{"compound": "silanol-terminated SiO2(101) in the α-cristobalite structure, αOH = 4.9 OH/nm² (single silanols only)", "system": "reaction O-SiMe3* + H → O-SiMe2* + CH4 (ligand's removal by a hydrogen atom; following O-H* + SiMe3(NMe2) → O-SiMe3* + HNMe2; the grafted Si is bonded to one O of the surface), 1.63 nm² cell", "method": "ωB97M-V//r2SCAN+rVV10", "remark": "not checked against measurements", "E_ads of the unreacted molecule (negative = bound) [eV]": 0.00, "reaction energy with both reactants and products at infinite separation [eV]": -0.40, "energy change from separated reactants to products still adsorbed on the surface [eV]": -0.63, "E_des (product) [eV]": 0.22}
{"compound": "transition state in the aqueous cleavage of the Ge-H bond of GeH(GeH3)2-H (a cluster model of germanium) by HF2⁻", "system": "4 further explicit waters, etchant at 1 mol/L, direct path with no adduct; at this point: Ge-F forms, Ge-H breaks and H transfer", "method": "ωB97M-V/SMD//B3LYP-D4", "Wiberg bond index of the Ge–H bond to the leaving group": 0.34, "IAO-derived charge of the germanium center [e]": 0.43, "IAO atomic charge on the departing H atom [e]": -0.23, "bond order (Wiberg) of the nascent Ge–F bond": 0.33}
{"compound": "single Ir adatom on bare bixbyite In2O3(111)", "system": "including any reaction with the surface", "method": "rev-vdW-DF2", "remark": "the same calculation in r2SCAN+rVV10 missed its lab check; it reacts with the surface, and a lower structure may well be missing", "adatom binding energy Eb, free-atom reference (positive = bound) [eV]": 4.82}
{"compound": "clean Rh(111) surface", "system": "F atom (bonded to Mo, and to Rh of the surface; one of 4 alike) of intact adsorbed MoF6, coverage 1.01 per nm²", "method": "r2SCAN+rVV10", "F-Mo bond distance [Å]": 2.10, "bond length between adsorbate F and surface Rh [Å]": 2.05, "height along the surface normal, measured from the adsorbate-free slab's topmost heavy atom [Å]": 2.0}
{"compound": "scission of surface-bound Ti(HI)NI2 into surface-bound TiNI2 and HI on the N/Ti termination of TiN(100)", "method": "r2SCAN+rVV10//rev-vdW-DF2", "remark": "the same calculation in rev-vdW-DF2 missed its lab check; a bond is so stretched that an adsorbate may be little more than its pieces", "Ea from the adsorbed reactant [eV]": 0.22}
{"compound": "gas-phase dissociative electron attachment e⁻ + Sb(OEt)2 → Sb(OEt)⁻ + OEt", "method": "B2GP-PLYP-D3(BJ)//ωB97X-D3(BJ)", "remark": "not checked against measurements; a structure keeps a stray imaginary mode", "thermodynamic threshold energy at 0 K [eV]": 1.78}
{"compound": "gas-phase dissociative electron attachment e⁻ + SbH2Et → SbHEt⁻ + H", "method": "PBE0-D3(BJ)//ωB97X-D3(BJ)", "remark": "not checked against measurements", "thermodynamic threshold energy at 0 K [eV]": 1.64}
{"compound": "MoO2Cl2 on a-HfO2 with 6.7 F per nm²", "system": "coverage 0.84 per nm², reacted: split into MoO2Cl (on Hf and O) and Cl (on Hf), 1 Mo-Cl bond opened", "method": "HSE06-D3//r2SCAN+rVV10", "remark": "not checked against measurements; one small patch, and a learned potential made the glass; the surface is metastable, as it has a lower form; other products may be lower", "reactive adsorption energy from the gas (negative if exothermic) [eV]": -1.72}
{"compound": "the reaction Si2H6* + Cl* → SiH3SiH2* + HCl* on Si-terminated TiSi(210) (axes b < c < a)", "method": "r2SCAN+rVV10//rev-vdW-DF2", "remark": "not checked against measurements; an adsorbate has partly split", "reaction energy with each species adsorbed separately [eV]": 0.90}
{"compound": "isolated neutral H–Ge atom pair", "system": "lowest electronic state found, head-on collision, by centre-of-mass energy", "method": "scalar-relativistic MP2", "remark": "not checked against measurements", "apsis of the collision at 1 eV [Å]": 1.091, "apsis of the collision at 3 eV [Å]": 1.017, "apsis of the collision at 10 eV [Å]": 0.866, "apsis of the collision at 30 eV [Å]": 0.671, "apsis of the collision at 100 eV [Å]": 0.4436, "apsis of the collision at 300 eV [Å]": 0.2885}
{"compound": "gaseous IrMe(CO)4", "system": "name: tetracarbonyl(methyl)iridium", "method": "ωB97M-V//ωB97X-D3(BJ)", "energy change of the cation on relaxation from the neutral geometry [eV]": -1.14}
{"compound": "fluorinated (10-10)-oriented wurtzite ZnO, fluorine areal density 11.9×10¹⁴ cm⁻²", "system": "top Zn atom (originally bonded to 4 F and 1 O) carrying 1 PEt3, 1.34 nm² cell", "method": "r2SCAN+rVV10", "remark": "a state may be metastable; the surface is metastable, as it has a lower form", "Bader charge q of the zinc atom [e]": 1.23, "Σq_Bader over the ligands [e]": 0.37, "outward shift of the Zn atom [Å]": 0.05, "shortest Zn–surface bond length [Å]": 1.99, "CN of Zn to the surface (remaining bonds, excluding ligands)": 4}
{"compound": "clean Al(111) surface", "system": "etch step SF6(g) → 3 F (each on 1 Al) + SF3 (near the surface, with no covalent bond to it), where the SF3 is held as a cation (SF6 breaking its S-F bond), 1.10 nm² cell", "method": "transition-state theory on RPBE//r2SCAN+rVV10", "remark": "not checked against measurements; a structure isn't fully relaxed", "log10 of the gas-surface reaction rate per open site in s⁻¹ at 1 Torr and 25 °C, gas phase as the initial state": 0.6, "log10 of the gas-surface reaction rate per open site in s⁻¹ at 1 Torr and 250 °C, gas phase as the initial state": 2.0, "log10 of the gas-surface reaction rate per open site in s⁻¹ at 1 Torr and 600 °C, gas phase as the initial state": 3.1}
{"compound": "beta-trisilicon tetranitride", "space_group": "#176", "system": "defect pair of Ti incorporated on the Si sublattice and the H interstitial, charge -1, Cs symmetry, local vibrational mode: the 7th highest of 8, mostly of atoms other than the defect's H, in a phonon gap", "method": "r2SCAN", "remark": "its lab check passed, but had no case like this", "ω_harm [cm⁻¹]": 785}
{"compound": "lone antimony atom on a free-standing one-layer 1T-PtSe2 membrane with one missing Se atom in the top face", "system": "where it lands from below", "method": "r2SCAN+rVV10", "Bader charge of Sb [e]": 0.74, "Hirshfeld magnetic moment of Sb [μB]": 0.39, "total spin magnetic moment [μB]": 1, "shortest antimony–selenium distance [Å]": 2.54, "shortest antimony–platinum distance [Å]": 2.64}
{"compound": "clean Cu(111) surface", "system": "surface Cu atom (bonded to 9 Cu, and to N of the adsorbate; 0.2 Å above the adsorbate-free surface's top heavy atom) beside intact adsorbed pyridine, coverage 1.14 per nm²", "method": "PBEsol ΔSCF on r2SCAN+rVV10 geometries", "remark": "its lab check passed, but had no case like this", "Cu 2p3/2 binding energy (referenced to the Fermi level, calibrated to one measured line) [eV]": 932.55, "Cu 2p3/2 binding energy shift relative to the substrate peak [eV]": -0.26}
{"compound": "the reaction AlH(Me-amd)* → AlH* + Me-amd* on Al/Sc-terminated Al3Sc(111)", "system": "Me-amd: N,N'-dimethylacetamidinate", "method": "optB88-vdW//rev-vdW-DF2", "remark": "the same calculation in rev-vdW-DF2 missed its lab check; DFT didn't follow the whole path", "Ea from the adsorbed reactant [eV]": 0.57}
{"compound": "L10 PdZn", "experimental value": "a = 2.899, c = 3.346 Å (diffraction)", "method": "RPBE", "unit cell dimension a [Å]": 2.938, "lattice constant c [Å]": 3.450}
{"compound": "bare Co(0001)", "system": "C atom (in C5O5W; bonded to O and W, and to 2 Co of the surface) of reacted W(CO)6 (split into C5O5W (on Co) and CO (on Co)), coverage 1.19 per nm²", "method": "r2SCAN on r2SCAN+rVV10 geometries", "remark": "other products may be lower", "Q_Bader of C (ground state) [e]": 0.49, "net Bader charge of the core-ionized carbon atom, core-hole charge included [e]": -0.19, "increase in the adsorbate's Bader electron population with the core hole (an overestimate of the charge transfer)": 1.06}
{"compound": "H2SO4-promoted Si–N hydrolysis of the silicon nitride model cluster Si(NH2)3-NHSiH3 in water", "system": "3 further explicit waters, etchant at 1 mol/L, its parts already together, associative path", "method": "ωB97M-V/SMD//B3LYP-D4", "remark": "this method missed its lab check", "electronic energy ΔE of the prereaction complex referenced to the free reactants [kJ/mol]": -99.0, "electronic energy change from the separated reactants to the first transition state (forming the Si-O bond) [kJ/mol]": -100.2, "electronic energy of INT1 (adduct) relative to the isolated reactants [kJ/mol]": -136.8, "TS2 electronic energy (H transfer, vs. free reactants) [kJ/mol]": -134.2, "E_elec rel. to isolated reactants (2nd intermediate, adduct) [kJ/mol]": -168.6, "electronic energy ΔE of the third TS (transfer of H) measured from the isolated reactants [kJ/mol]": -162.8}
{"compound": "clean NiAl(110) surface", "system": "O atom (bonded to H and C, and to Al of the surface) of intact adsorbed iPrOH, coverage 1.08 per nm²", "method": "RPBE ΔSCF on r2SCAN+rVV10 geometries", "remark": "its lab check passed, but had no case like this", "O 1s binding energy (referenced to the Fermi level, calibrated to one measured line) [eV]": 533.59}
{"compound": "ionizing collision of an electron with a free IrBr(CO)2 molecule producing Ir(CO)2 + Br⁺ + 2e", "method": "CCSD(T)//ωB97X-D3(BJ)", "remark": "not checked against measurements; includes a large, rough spin-orbit shift", "thermodynamic threshold energy at 0 K [eV]": 15.09}
{"compound": "borosilicate glass with four B to 15 Si (modelled as Si30B8O72)", "system": "reaction B-O + H2O → B-OH + H-O of one molecule with one B-O bond, at one 1.37 Å bond picked as typical, with the attacked B bonded to 3 O, and the leaving O to 1 B and 1 Si at an angle of 130° to the bond", "method": "r2SCAN+rVV10", "remark": "the glass is a bond-switching model; other bonds change too", "zero-point energy correction to the pre-reaction complex energy (relative to the free gas and the empty glass) [eV]": 0.13}
{"compound": "trigonal lanthanum(III) oxide", "space_group": "#164", "system": "A-type structure, in shear on (10-11) along [-12-10], other stresses relaxed", "method": "r2SCAN", "remark": "this method missed its lab check; the indices depend on the axes' setting, which may be turned 180° about c from the usual one", "ideal shear strength (first maximum of the true stress) [GPa]": 4.66, "theoretical shear strength normalised by the shear modulus": 0.236}
{"compound": "gas-phase reaction Al(C2H5)2I → Al(C2H5)2 + I", "method": "a collision-limit estimate on CCSD(T)//PBE0-D3(BJ) with Lindemann falloff", "remark": "not checked against measurements", "log10 of the upper-bound first-order rate constant (s⁻¹) at 300 °C under 100 Pa of N2": -16.8}
{"compound": "H_i in a-Ga-Zn-O (Ga:Zn = 5:1)", "system": "174-atom sample no. 8", "method": "DD-PBE0 + transition-state theory with r2SCAN prefactors", "remark": "a learned potential made the glass; the activation energy is too high, to judge by measurements", "log10 defect diffusivity (cm²/s), 100 °C, EF at conduction band minimum, trapping at q = -1": -28.4, "log10 defect diffusivity (cm²/s), 200 °C, EF at conduction band minimum, trapping at q = -1": -22.6, "log10 defect diffusivity (cm²/s), 300 °C, EF at conduction band minimum, trapping at q = -1": -18.9, "log10 defect diffusivity (cm²/s), 400 °C, EF at conduction band minimum, trapping at q = -1": -16.2}
{"compound": "glassy InGaZnO4", "system": "Zn atom (neighbours O at 1.92, 2.03 and 2.18 Å; H at 1.67 Å; nearest metal Zn at 3.07 Å; 1.67 Å from the defect) at interstitial H (charge -1; as H on metal; nearest metals Zn at 1.7 Å, Zn at 1.7 Å, In at 2.6 Å, Ga at 3.3 Å and Zn at 3.3 Å)", "method": "HSE06 on r2SCAN geometries", "remark": "such values missed their lab check; a learned potential made the glass; usually not the lowest form at this charge; the sign means little, as η is near 1", "zinc-67 quadrupolar coupling C_Q [MHz]": -16.7, "asymmetry parameter of the nuclear quadrupole interaction": 0.99}
{"compound": "non-crystalline In-Zn oxide of metal composition In:Zn = 2:1", "system": "O atom (bonded to 1 In and 3 Zn at 1.94 to 2.25 Å), defect-free, quenched sample 2", "method": "r2SCAN", "remark": "such values missed their lab check; a learned potential made the glass", "¹⁷O quadrupole coupling C_Q (eQV_zz/h) [MHz]": 1.89, "asymmetry parameter of the nuclear quadrupole interaction": 0.44}
{"compound": "gas-phase reaction Zn(NMe2)2 + H2S → Zn(NMe2)(SH) + HNMe2", "method": "CCSD(T)//PBE0-D3(BJ)", "remark": "not checked against measurements; the reactants first form a complex; the barrier from the reactants' complex may be much higher", "one-step activation enthalpy at 298 K relative to the separated reactants [kJ/mol]": -13.6}
{"compound": "one Ti atom on free-standing pristine monolayer InSe", "method": "RPBE on r2SCAN+rVV10 geometries", "remark": "not checked against measurements; the highest hop lies on one face, not in the crossing; assumes that the spin changes freely; a lower state that displaces an atom of the sheet isn't counted", "permeation barrier across the sheet, referenced to the lowest-energy site [eV]": 0.98}
{"compound": "the reaction TiI4* → TiI3* + I* on Si-terminated C54-TiSi2(111) precovered with 8.8 Si per nm²", "system": "1.36 nm² cell", "method": "harmonic transition-state theory on optB88-vdW//rev-vdW-DF2", "remark": "the same calculation in rev-vdW-DF2 missed its lab check on clean surfaces' barriers; may be too fast, as any rise to the separated fragments isn't counted", "log10 of the rate constant of the forward reaction in s⁻¹ at 200 °C": 9.9, "log10 of the rate constant of the forward reaction in s⁻¹ at 300 °C": 10.3, "log10 of the rate constant of the forward reaction in s⁻¹ at 400 °C": 10.6, "log10 of the reactive uptake coefficient per gas-surface collision at T = 300 °C": 0.0}
{"compound": "SiMeCl3 adsorbed on bare Ir(111)", "system": "coverage 0.98 per nm², intact", "method": "r2SCAN+rVV10", "remark": "at best metastable, as a reacted form is lower in r2SCAN+rVV10", "adsorbate charge state from Bader charge analysis (net charge, electron gain negative) [e]": 0.03, "Φ(with adsorbate) − Φ(without adsorbate) [eV]": -0.60}